DFT results

At the r2SCAN+D3(BJ)-ATM level, monoclinic C₁₂H₃₀I₄N₂ (C2/m) (remark: without LO-TO splitting) shows a highest Γ-point phonon frequency of 3172 cm^-1. In experiments on it, the highest zone-centre phonon is 3011 cm⁻¹ (ATR infrared).
At the r2SCAN+rVV10 level, triclinic W₂Mo₈AlNi (P1̄) shows a calculated VBM–CBM gap of 0.00 eV.
At the PBEsol level, rhombohedral Sr₂AsCl (R3̄m) shows a bulk modulus B_0 of 31 GPa.
According to SevenNet-l3i5 (machine-learned potential), hexagonal V₂MoCrN₄ (P6̄m2) has a frequency of the lowest Γ-point optical mode (negative values denote imaginary frequencies) of 64.83 cm^-1.
At the r2SCAN+D3(BJ) level, C14H6Mn2O6 (P-1) (remark: doubtful) shows a hole conductivity effective mass (directional harmonic mean) of 8.903 mₑ.
At the HSE06@PBE level, orthorhombic CsPbBr3 (Pnma) shows a calculated direct band gap of 3.754 eV.
At the HSE06+D3(BJ) level, monoclinic C₆H₁₀Se₆ (C2) (at 6 GPa) shows a calculated VBM–CBM gap of 1.44 eV.
According to BEEF-vdW, orthorhombic Au₂Sn₂Te₃ (Cmce) has an average DOS within approximately ±0.4 eV of the Fermi level of 0.218 states/eV per atom.
At the DSH level, triclinic C₄H₈N₂O₂Se (P1̄) (-3% uniaxial strain along [010]) shows a calculated VBM–CBM gap of 4.89 eV.
At the HSE06 level, BaCu2TiS4 (I222) shows a calculated VBM–CBM gap of 1.73 eV.
According to r2SCAN, monoclinic ZnPbHg₆Se₈ (Pm) has a Zn-site bond length averaged over the 4 nearest neighbours of 2.488 Å.
According to rVV10, monoclinic C₁₈H₈N₄Te₂ (C2/m) (+2% biaxial strain in the (001) plane) has an average DOS within approximately ±0.4 eV of the Fermi level of 0.147 states/eV per atom, an energy difference ΔE with respect to the unstrained lattice of 0.877 meV/atom and a direction-averaged in-plane stress σ_ip (positive for tension) of 0.621 GPa.
At the LDA level, rhombohedral Pb₃CdSe₂Te₂ (R3̄m) shows a calculated direct band gap of 0.756 eV.
According to rev-vdW-DF2, hexagonal W₂MoSe₆ (P6̄m2) (at 1.5 GPa) has a calculated VBM–CBM gap of 0.85 eV.
According to rev-vdW-DF2, monoclinic SbPTe₃ (C2/m) has a formation enthalpy of 0.03 eV per atom.
According to SevenNet-l3i5+D3(BJ) (machine-learned potential), trigonal Hf₂Sn₃S₂Se₈ (P3m1) has a mean atomic volume of 24.9 Å3/atom.